monoclinic La4S4TeSe (space group C2/m); r²SCAN; largest normal-mode wavenumber at the simulation cell's Brillouin-zone center 289.4 1/cm
YAlO3 (space group Pnma); PBEsol; ε_s 17.1; vs experiment: static permittivity = 16 (300 K, at 10 GHz)
CsRb3Se2 (space group P-4m2); WC; formation enthalpy -1.07 eV per atom
orthorhombic PdSe2F (space group C2221); r²SCAN+rVV10; mean atomic volume 18.7 Å^3/atom
trigonal HfSSe (space group P3m1); r²SCAN+D3(BJ); frequency of the lowest Γ-point optical mode (negative values denote imaginary frequencies) 18.22 1/cm
stannite Cu2CdSnS4 (space group I-42m); PET-OMAD-S (machine-learned potential); G_H 23.00 GPa; VRH Young's modulus 62.33 GPa; elastic constant C11 89.95 GPa; elastic constant C12 65.10 GPa; elastic constant C13 61.64 GPa; elastic constant C33 87.99 GPa
trigonal GaAlTeS (space group P3m1); AFQMC; E_coh per atom 3.652 eV per atom
tetragonal Hf5BN4 (space group I4/m), at a pressure of 6 GPa; r²SCAN; frequency of the lowest Γ-point optical mode (negative values denote imaginary frequencies) 131.1 1/cm
rhombohedral Ga7P5Sb2 (space group R3m); PET-OMat-S (machine-learned potential); K_0 62 GPa
tetragonal LiInS2 (space group I4/mcm); optB88-vdW; effective mass of electrons 0.27 mₑ
TiGeO4 (space group Cmmm); PBEsol (remark: without LO-TO splitting); top zone-centre optical mode 799 1/cm
tetragonal ZrRuRh2B (space group P4/mmm); PBEsol; frequency of the lowest Γ-point optical mode (negative values denote imaginary frequencies) 126.4 1/cm; phonon-limited basal-plane resistivity at 300 K 39.43 micro-ohm cm; phonon-limited electrical resistivity ρ_c at 300 K 21.84 micro-ohm cm; electron-phonon coupling strength λ 0.453; electron MFP at 300 K 5.591 nm
tetragonal PtMn (space group P4/mmm); LDA (VWN); electronic density of states near the Fermi level (within about 0.4 eV) 0.630 states/eV per atom; highest spin magnetic moment among all atomic sites 3.556 Bohr magnetons; vs experiment: ordered moment = 4.3 μB (powder, for Mn, 295 K, neutron diffraction)
In2PSb (space group P3m1); MACE-MPA-0 (machine-learned potential); G_H 19.38 GPa; VRH Young's modulus 51.35 GPa; elastic constant C11 74.57 GPa; elastic constant C12 39.89 GPa; elastic constant C13 30.29 GPa; elastic constant C33 90.16 GPa
cubic CuAl (space group Pm-3m), (001) in-plane biaxial strain of +2.4%, no out-of-plane cell relaxation; r²SCAN; frequency of the lowest Γ-point optical mode (negative values denote imaginary frequencies) 234.5 1/cm
W2InGaO8 (space group Imm2); r²SCAN; formation enthalpy -2.00 eV per atom